DFT results

HSE06 with spin-orbit coupling where it matters, averaged at 300 K, over all directions gives chalcopyrite CuGaTe2 an average effective mass of holes with the HSE06 hybrid functional of 0.39 m0. In the lab, CuGaTe2 (I-42d) shows a hole mass of 0.65 m_e (powder, doped, 300 K, density-of-states mass from measured Seebeck and Hall data).
HSE06 with spin-orbit coupling where it matters, averaged at 300 K, over all directions gives RuSeS [P213, No. 198] an average effective mass of holes with the HSE06 hybrid functional of 2.273 m0.
HSE06 with spin-orbit coupling where it matters, averaged at 300 K, over all directions predicts that BaS3 [P-421m, No. 113] (carriers: holes) has an average effective mass of holes with the HSE06 hybrid functional of 1.63 m0.
HSE06 with spin-orbit coupling where it matters, averaged at 300 K, over all directions predicts that LaAsO3 [P21/m, No. 11] (carriers: holes) has an average effective mass of holes with the HSE06 hybrid functional of 1.28 m0.
HSE06 with spin-orbit coupling where it matters, averaged at 300 K, over all directions predicts that Sr3CdO4 [Pm-3m, No. 221] has an average effective mass of holes with the HSE06 hybrid functional of 0.92 m0.
HSE06 with spin-orbit coupling where it matters, averaged at 300 K, over all directions predicts that CdInSbTe [R3m, No. 160] has an average effective mass of holes with the HSE06 hybrid functional of 0.23 m0.
HSE06 with spin-orbit coupling where it matters, averaged at 300 K, over all directions gives LiAgO [I4/mmm, No. 139] an average effective mass of holes with the HSE06 hybrid functional of 1.98 m0.
HSE06 with spin-orbit coupling where it matters, averaged at 300 K, over all directions gives BeGeAs2 [I-42d] an average effective mass of holes with the HSE06 hybrid functional of 0.35 m0.
HSE06 with spin-orbit coupling where it matters, averaged at 300 K, over all directions gives zircon-type HfSiO4 (carriers: holes) an average effective mass of holes with the HSE06 hybrid functional of 2.34 m0.
HSE06 with spin-orbit coupling where it matters, averaged at 300 K, over all directions predicts that HgSnS3 [C2221, No. 20] has an average effective mass of holes with the HSE06 hybrid functional of 1.24 m0.
HSE06 with spin-orbit coupling where it matters, averaged at 300 K, over all directions gives ordered Cd0.8Zn0.2S [Cmc21, No. 36] (carriers: holes) an average effective mass of holes with the HSE06 hybrid functional of 1.19 m0.